SnPbSeTe [P4/mmm, #123], uniaxially strained by +3% along [001] by r2SCAN => volume 32 Å³ per atom
Sr<sub>2</sub>MnCoO<sub>6</sub> [P4/mmm, #123], -1.6% equibiaxial strain in (100) by MACE-MPA-0 (machine-learned potential) => volume 12 Å³ per atom
CsCdP<sub>3</sub>O<sub>6</sub> [R3, #146] by MACE-MPA-0+D3(BJ) (machine-learned potential) => volume 18 Å³ per atom
Cd3ZnS2Se2 [Pm], +2.4% biaxial strain in the (001) plane by PBEsol => volume 26 Å³ per atom
Ag<sub>5</sub>CuSn<sub>2</sub> [Pm, #6] by PBE+D3 => volume 18 Å³ per atom
W<sub>3</sub>CrFe<sub>8</sub> [P3m1, #156] by PBE (remark: doubtful) => volume 12 Å³ per atom
LaAu<sub>3</sub>SiAl [P2/m, #10], uniaxially strained by -4.5% along [100] by PBEsol => volume 19 Å³ per atom
ZrNiSi2 [Pmn21], -1% biaxial strain in the (001) plane by MACE-MPA-0 (machine-learned potential) => volume 14 Å³ per atom
FeCoB<sub>2</sub> [I-4m2, #119], uniaxially strained by +0.5% along [100] by PBEsol => volume 8 Å³ per atom
Ge<sub>2</sub>SiN<sub>4</sub> [Cc, #9], uniaxially strained by -3% along [010] by PET-MAD-S 1.6+D3(BJ) (machine-learned potential) => volume 10 Å³ per atom
In<sub>3</sub>GaN<sub>4</sub> [R3m, #160] by PBEsol => volume 14 Å³ per atom
AlGaHfMoO<sub>8</sub> [Cm, #8], +1.2% equibiaxial strain in (010) by vdW-DF-C09 => volume 13 Å³ per atom
rhombohedral BaTiO3 [R3m], +2% biaxial strain in the (0001) plane by PET-OMat-S (machine-learned potential) => volume 14 Å³ per atom [measured: unstrained BaTiO3 (R3m): volume 12.83 Å³/atom (diffraction)]
NbWSi<sub>4</sub> [P2<sub>1</sub>/m, #11], +1.2% equibiaxial strain in (001) by PBEsol => volume 14 Å³ per atom
La<sub>3</sub>Rh<sub>2</sub> [R-3, #148] by BLYP => volume 28 Å³ per atom
WMo<sub>3</sub>N<sub>4</sub> [C2/m, #12], +1.5% equibiaxial strain in (001) by PBE => volume 10 Å³ per atom
orthorhombic ZnSiN2 [Pna21], -2% uniaxial strain along [010] by CHGNet 0.3.0 (machine-learned potential) => volume 10 Å³ per atom
Sr<sub>2</sub>MgIrO<sub>6</sub> [Fm-3m, #225], -1.2% equibiaxial strain in (001) by PBE (remark: not the ground state) => volume 12 Å³ per atom
indium (In) [Pm-3m, #221] by SCAN => volume 28 Å³ per atom [measured: In (I4/mmm): volume 26.02 Å³/atom (diffraction)]
Li4WO4 [I4/m], -1.5% uniaxial strain along [100] by PET-OMat-S (machine-learned potential) => volume 11 Å³ per atom
germanium(IV) bromide (GeBr<sub>4</sub>) [P-43m, #215], +4.5% equibiaxial strain in (001) by LDA => volume 34 Å³ per atom [measured: unstrained GeBr4 (P21/c): volume 34.68 Å³/atom (93 K, diffraction)]
MnNi [Amm2, #38] by MEAM (force field) => volume 12 Å³ per atom [measured: MnNi (P4/mmm): volume 11.89 Å³/atom (diffraction)]
Sn<sub>2</sub>Ge<sub>3</sub>Si<sub>3</sub> [Cm, #8], uniaxially strained by +1% along [100] by PET-MAD-S 1.6 (machine-learned potential) => volume 25 Å³ per atom
Ge<sub>3</sub>SiO<sub>8</sub> [C2/m, #12] by rigid-ion Morse (force field) => volume 9 Å³ per atom